Calculated properties

Calculations on Rb$_2$NpIr$_3$O$_{12}$ (R$\bar{3}$m) with DFT (r2SCAN) yield a volume of 15.2 Å³ per atom. With r2SCAN+U, we obtain for Ba$_2$CuCr$_2$F$_{14}$ (C2/c) a volume of 14.1 Å³ per atom. With DFT (r2SCAN), we obtain for langasite-type Ca$_3$Al$_3$NbSi$_2$O$_{14}$ a volume of 11.9 Å³ per atom. Calculations on Sc3Pt4In (R-3m) with DFT (r2SCAN) yield a volume of 17.7 Å³ per atom. Calculations on ScNb$_2$Co$_9$ (R$\bar{3}$m) with DFT (r2SCAN) yield a volume of 12.9 Å³ per atom. Calculations on KMoH$_2$Cl$_8$ (P$\bar{1}$) with r2SCAN+U+rVV10 yield a volume of 25.6 Å³ per atom. With DFT (r2SCAN), we obtain for MgAg12Al3 (P4/mmm) a volume of 16.9 Å³ per atom. Calculations on Ag3O (P21/m) with DFT (r2SCAN) yield a volume of 15.1 Å³ per atom. Measurements on Ag3O (P-31m) find a volume of 15.16 Å³/atom (diffraction). Calculations on Hf4ZnN2 (Cmcm) with DFT (r2SCAN) yield a volume of 14.9 Å³ per atom. Calculations on BaSrCo$_2$O$_6$ (P$\bar{6}$m2) with r2SCAN+U yield a volume of 12.6 Å³ per atom. Calculations on Y$_2$TiIr$_4$Si$_3$ (P$\bar{4}$m2) with DFT (r2SCAN) yield a volume of 17.0 Å³ per atom. Calculations on CsNaUCl$_6$ (P$\bar{3}$1c) with r2SCAN+U yield a volume of 37.4 Å³ per atom. Calculations on trigonal Br6 Li2 Th1 (P3̄1m) with r2SCAN+rVV10 yield a volume of 29.2 Å³ per atom. Calculations on Zr$_2$Co$_2$Ag (P4/mbm) with DFT (r2SCAN) yield a volume of 16.7 Å³ per atom. With r2SCAN+U, we obtain for LiMo$_2$(PO$_4$)$_3$ (P$\bar{1}$) a volume of 13.1 Å³ per atom. Calculations on SrNiPuO$_6$ (C2/c) with r2SCAN+U yield a volume of 14.2 Å³ per atom.